[PBE0] layered α-lithium metaaluminate: ΔH_f = -2.85 eV/atom [experimental value: LiAlO2 (P41212): formation enthalpy = -1190 kJ/mol (298 K, Kubaschewski's thermochemical tables)]
[DFT (r2SCAN)] barium trititanate (space group P-1): ΔH_f = -3.35 eV/atom
[HSE06+D3] InNHF (space group Pca21): ΔH_f = -1.02 eV/atom
[DFT (r2SCAN)] Cu4Si (copper silicide) (space group Cmcm): ΔH_f = -0.04 eV/atom
[r²SCAN+rVV10] Ta2MoAs (tantalum molybdenum arsenide) (space group P4/nmm): ΔH_f = -0.34 eV/atom
[r²SCAN+rVV10] Y4N3 (space group R-3m): ΔH_f = -1.72 eV/atom
[DFT (r2SCAN)] Ti8Al4CN3 (space group P-3m1): ΔH_f = -1.16 eV/atom
[DFT (r2SCAN)] TiB4O2N4 (space group P3): ΔH_f = -1.86 eV/atom
[DFT (r2SCAN)] Sc-Nb-Tc compound ScNb2Tc2 (space group R-3m): ΔH_f = -0.30 eV/atom
[DFT (r2SCAN)] TiRu3O8 (titanium ruthenium oxide) (space group Immm): ΔH_f = -1.68 eV/atom
[hybrid DFT (HSE06)] LiAgCaZrF8 (space group C2): ΔH_f = -3.35 eV/atom
[DFT (PBEsol)] Rb4Mo14N21 (rubidium molybdenum nitride) (space group P-6): ΔH_f = -0.55 eV/atom
[r²SCAN+rVV10] Ca-Mg-Bi compound CaMgBi (space group I4/mmm): ΔH_f = -0.73 eV/atom
[DFT (r2SCAN)] Na3Ga3As4O12 (space group F-43c): ΔH_f = -1.67 eV/atom
[DFT (r2SCAN)] Hf2Si3 (hafnium silicide) (space group P-4m2): ΔH_f = -0.38 eV/atom
[DFT (r2SCAN)] C15 ErPt2: ΔH_f = -1.21 eV/atom [experimental value: formation enthalpy = -323.3 kJ/mol (powder, direct synthesis calorimetry)]